formula; symmetry; case; functional; remark; result; experiment
MnCo2Zn; R-3m; -; PBEsol+DMFT; not the ground state; "largest persistent d-electron local moment in the paramagnet 3.177 Bohr magnetons; largest unscreened (instantaneous) d-shell local moment 3.413 Bohr magnetons"; -
CaSiOSe2; P212121; -; SevenNet-0 (machine-learned potential); -; mean atomic volume 22.6 A^3/atom; -
TiFe2Zn; P4/mmm; -; r²SCAN+rVV10; doubtful; "density of states N(E) averaged over approximately EF ± 0.2 eV 0.664 states/eV per atom; mean Fermi speed 2.844 10⁵ m/s; spin polarization P close to the Fermi level -58.34 %; max. atomic spin moment ms 2.392 Bohr magnetons"; -
CsMnSb; P4/nmm; -; PBEsol+DMFT; -; "largest persistent d-electron local moment in the paramagnet 4.677 Bohr magnetons; largest unscreened (instantaneous) d-shell local moment 4.713 Bohr magnetons"; -
Pd2NiGe4; R-3m; on the lattice of Pd2NiSn4; r2SCAN meta-GGA; -; "average nearest-neighbor distance ⟨dNN⟩ 2.621 Å; mean distance between the Ge site and its first-shell neighbors 2.800 Å"; -
FeCo2Si; P4/mmm; -; DFT (PBEsol); without LO-TO splitting; highest optical phonon frequency at Γ 346 cm-1; -
AgCuZnGeTe4; I-4; -; DFT (PBEsol); -; ΔHf -0.12 eV/atom; -
monoclinic aluminium niobate; -; +1.6% uniaxial strain along [010]; DFT-LDA; -; calculated electronic band gap 3.50 eV; -
epsilon-triiron nitride; -; spins up-up-down-down; vdW-DF2; -; net magnetic moment μ 0.00 μ_B/atom; Fe3N (ε, P6322): saturation moment per atom = 1.5 μB
KAuS2O8; P-1; -; DFT (PBEsol); doubtful; conduction-band effective mass 4.24 m₀; -
K2TaBiSe6; R3; -; DFT-LDA; doubtful: the cells may differ in a second way, such as a distortion that only some of them made, so their differences needn't come from the stated change; density of states N(E) averaged over approximately EF ± 0.2 eV 0.603 states/eV per atom; -
AuNCO; Pm; -; r²SCAN+rVV10; -; ΔHf 0.54 eV/atom; -
Cr2OTeCl2; Pmmn; at 1 GPa; r2SCAN meta-GGA; -; net magnetic moment μ 1.10 μ_B/atom; -
Pd3Sb2; Ibam; -; DFT (PBEsol); without LO-TO splitting; highest optical phonon frequency at Γ 282 cm-1; -
Rb2UBr6; Fm-3m; -; PBEsol+U; -; max. atomic spin moment ms 2.119 Bohr magnetons; -
Sc3InGaN5; Imm2; -3% biaxial strain in the (001) plane; HSE06 hybrid DFT; -; calculated electronic band gap 1.85 eV; -
LaOBr; P4/nmm; on the lattice of YOBr; rev-vdW-DF2; -; calculated electronic band gap 3.43 eV; unstrained LaOBr (P4/nmm): band gap = 5.35 eV (powder, diffuse reflectance)
TaGeW2Si2; Amm2; -; DFT (PBEsol); -; density of states N(E) averaged over approximately EF ± 0.2 eV 0.552 states/eV per atom; -
alpha-sodium monouranate; -; +1.5% shear strain between [010] and [100]; DFT (PBEsol); doubtful; conduction-band effective mass 8.68 m₀; -
Pb4SnSTe4; I4/mmm; -; DFT (PBEsol); without LO-TO splitting; highest optical phonon frequency at Γ 200 cm-1; -
C2N4O4S3; C2/c; -3% biaxial strain in the (001) plane; r²SCAN+D3(BJ); -; "hole effective mass (harmonic mean over directions) 3.335 m₀; E(ε) − E(0) 2.518 meV atom⁻¹; mean in-plane stress σ∥ (positive = tensile) -1.007 GPa"; -
Nb3CoNi2Si3; P3m1; +1% biaxial strain in the (0001) plane; DFT-LDA; doubtful: the average over energy may be far from the value at the Fermi level itself, and can even change the other way; density of states N(E) averaged over approximately EF ± 0.2 eV 0.518 states/eV per atom; -
MoCo3Si2; P4/mmm; -; r2SCAN meta-GGA; -; mean atomic volume 11.2 A^3/atom; -
Mg2Zn2STe3; R3m; -; PET-OMat-S (machine-learned potential); -; bulk modulus 39 GPa; -